Calculated properties

When Ba₂O₆TiZr [Amm2] ((001) plane strained biaxially by +3%) is calculated with DFT-PBEsol, the largest O–ligand distance in the first coordination shell is 2.174 Å and the εzz (z normal to the (001) plane) is -1.831 %. We ran DFT-HSE06 on LiInPCl [R3m] and found that its computed band gap is 1.71 eV. We ran MACE-MPA-0 (machine-learned potential) on CdMgO₆Sn₂ [R3] and found that its V/N is 12.5 A^3/atom. When AgPNCl [R3m] is calculated with DFT-PBE (remark: doubtful: it includes the strain energy of another functional's geometry), the ΔHf is 0.36 eV/atom. When Ge₂Ni₃PdSi₂ [Pm] is calculated with DFT-PBE, the lattice parameter a is 5.421 Å, the lattice constant b is 3.436 Å, the lattice parameter c is 5.886 Å, the D_calc is 7.329 g/cm3, the average nearest-neighbor distance is 2.354 Å and the lattice angle β of the conventional cell is 90.47 degrees. We ran DFT-PBEsol on AlGa₃N₃P [Cm] (under uniaxial strain of -1% in the [001] direction) and found that its largest Al–ligand distance in the first coordination shell is 1.942 Å and its mean lateral strain ε_lat is 0.230 %. We ran RPBE on CdO₂Zn [Cm] ((010)-plane biaxial strain: +2%, cell clamped out of plane) (remark: doubtful: the gap is so narrow that the bands may be crossed or inverted) and found that its computed minimum direct band gap is 0.142 eV. When GeSi₃TaW [Amm2] is calculated with PW91, the V/N is 14.7 A^3/atom. We ran PET-OMAD-S (machine-learned potential) on AlAuCs₂I₆ [P4/mmm] and found that its modulus of rigidity (Hill average) is 11.24 GPa, its Young's modulus (Voigt–Reuss–Hill average) is 29.19 GPa, its elastic stiffness coefficient c11 is 51.28 GPa, its elastic stiffness coefficient c12 is 14.09 GPa, its elastic stiffness coefficient c13 is 12.70 GPa and its elastic stiffness coefficient c33 is 38.11 GPa. When Al₂GaIn₄P₇ [R3m] (uniaxially strained by -3% along [0001], zero transverse strain) is calculated with DFT-PBEsol, the average nearest-neighbor distance is 2.397 Å, the shortest Al–neighbor distance in the first coordination shell is 2.319 Å and the largest Al–ligand distance in the first coordination shell is 2.411 Å. We ran DFT-PBE on CoLiO₄P [Pnma] (under uniaxial strain of +1.5% in the [010] direction) and found that its lattice parameter a is 9.103 Å, its lattice constant b is 6.438 Å, its lattice parameter c is 4.900 Å, its D_calc is 3.720 g/cm3, its average nearest-neighbor distance is 1.687 Å and its shortest Co–neighbor distance in the first coordination shell is 1.987 Å. Experiment gives CoLiO4P (Pnma) a = 10.2, b = 5.92, c = 4.7 Å (on the paper's own axes). When CGe₂SnZr₂ [I4̄m2] ((001)-plane biaxial strain: -4.5%, cell clamped out of plane) is calculated with DFT-r2SCAN, the computed band gap is 0.00 eV. When CuGaO2 [Cmc21] (+1.5% biaxial strain in the (001) plane) is calculated with rev-vdW-DF2, the V/N is 11.8 A^3/atom. When unstrained CuGaO2 (R-3m) is measured, the volume is 11.32 Å³/atom (diffraction). We ran PBE+U on CaCrO₅Si [C2/c] and found that its computed band gap on the k-point mesh, which may exceed the true gap (0 if below 0.1 eV) is 0.51 eV. We ran DFT (LDA) on In₂LaLuO₆ [I4̄2m] (remark: doubtful: it includes the strain energy of another functional's geometry) and found that its ΔHf is -2.67 eV/atom. We ran PBE+U on CoGe₂O₈Y₂ [P1] and found that its ΔHf is -2.78 eV/atom. When C54 TiSi2 [Fddd] (at 3 GPa) is calculated with SevenNet-l3i5 (machine-learned potential), the V/N is 13.9 A^3/atom. In the lab, TiSi2 (Fddd) at ambient pressure shows a volume of 14.14 Å³/atom (diffraction). When CaO₆SrZr₂ [Imm2] is calculated with DFT (LDA) (remark: without LO-TO splitting), the highest Γ-point phonon frequency is 800 cm-1. We ran DFT-PBE on Co₆Fe₇Ni [P2/m] ((001)-plane biaxial strain: +1%, cell clamped out of plane) and found that its total magnetic moment per atom is 2.21 μ_B/atom. When HfTe₂ [P3̄m1] is calculated with PBE+D3(BJ), the V/N is 28.7 A^3/atom. When FeGe₃La [I4mm] is calculated with rev-vdW-DF2, the computed band gap is 0.00 eV. We ran PBE+U on FeNa₂O₈S₂ [C2/c] and found that its total magnetic moment per atom is 0.00 μ_B/atom. When AlNZr₂ MAX phase ((0001) plane strained biaxially by +1.6%) is calculated with DFT-PBEsol, the V/N is 16.4 A^3/atom. When EuHgS₄Sn [Pnn2] is calculated with PBE+U, the ΔHf is -1.09 eV/atom.